DFT results

Compound  Symmetry  System  lab value  Method  Remark  Volume [Å^3/atom]
FeNiAl2  P4/mmm  -  -  DFT (PBEsol)  -  12
Li<sub>7</sub>TaO<sub>6</sub>  R3, no. 146  -  -  DFT (r2SCAN)  -  9
alpha-TeVO4  P21/c  +1.5% biaxial strain in the (100) plane  unstrained TeVO4 (P21/c): volume = 13.41 Å³/atom (diffraction)  PET-OMat-S+D3(BJ) (machine-learned potential)  -  13
PbGe<sub>3</sub>Se<sub>6</sub>  Pm, no. 6  -  -  rev-vdW-DF2  doubtful: it relaxed to a cell whose proportions differ from the given one's by over 8%  24
Mn4N  Pm-3m  -1.5% biaxial strain in the (110) plane  unstrained Mn4N (Pm-3m): volume = 11.57 Å³/atom (diffraction)  DFT (r2SCAN)  doubtful  12
Y<sub>3</sub>Ni<sub>4</sub>Ge<sub>4</sub>  Immm, no. 71  -  -  hybrid DFT (HSE06)  -  17
L21 NbCo<sub>2</sub>Al  -  at 4 GPa  -  DFT (PBEsol)  -  13
MnFe<sub>5</sub>GeGa  Amm2, no. 38  +1.5% uniaxial deformation along [010]  -  MACE-MPA-0 (machine-learned potential)  -  12
CrPt<sub>6</sub>Cu  Fm-3m, no. 225  -  -  DFT (PBEsol)  -  14
Sn<sub>2</sub>BeCd<sub>3</sub>Se<sub>6</sub>  P3m1, no. 156  -  -  hybrid DFT (HSE06)  -  29
double perovskite LiLa<sub>2</sub>NbO<sub>6</sub>  -  +1.2% biaxial strain parallel to (001)  -  SevenNet-0 (machine-learned potential)  -  13
TiZrO<sub>4</sub>  C2/m, no. 12  +1.5% uniaxial deformation along [001]  -  DFT (r2SCAN)  -  13
CaCuAs  P-62m, no. 189  -  -  DFT (PBEsol)  -  18
BaCu<sub>2</sub>TiS<sub>4</sub>  I222, no. 23  at 4.5 GPa  -  MACE-MPA-0 (machine-learned potential)  -  21
Ru<sub>6</sub>CoAg  Pm-3, no. 200  -  -  DFT (PBEsol)  -  14
YAl<sub>3</sub>O<sub>6</sub>  R-3, no. 148  -  -  LAK  -  11
A15 Ti<sub>3</sub>Ir  -  +1.5% uniaxial deformation along [110]  unstrained Ti3Ir (Pm-3n): volume = 15.71 Å³/atom (diffraction)  DFT (PBEsol)  -  15
Co<sub>5</sub>Pb  Cmmm, no. 65  -  -  DFT (LDA)  -  12
PbSe (lead selenide)  Pm-3m, no. 221  at 2 GPa  PbSe (Fm-3m) at ambient pressure: volume = 28.67 Å³/atom (298 K, diffraction)  GFN1-xTB (tight binding)  -  22
C24H12B2N4S4  P-1  at 2 GPa  C24H12B2N4S4 (P-1) at ambient pressure: volume = 12.65 Å³/atom (173 K, diffraction)  HSE06+D3(BJ)  -  11
Zn<sub>2</sub>CdHg<sub>2</sub>Se<sub>2</sub>Te<sub>3</sub>  P1, no. 1  ordered Cm structure with 54% unlike-atom pairs  -  PET-OMAD-S (machine-learned potential)  -  29
GaIn<sub>3</sub>AlN<sub>5</sub>  R3m, no. 160  -  -  DFT (PBEsol)  -  14
SrTaH<sub>7</sub>  P2<sub>1</sub>/m, no. 11  at 3 GPa  -  hybrid DFT (HSE06)  -  9
rock-salt yttrium nitride  -  -  volume = 14.65 Å³/atom (diffraction)  DFT (PBEsol)  -  14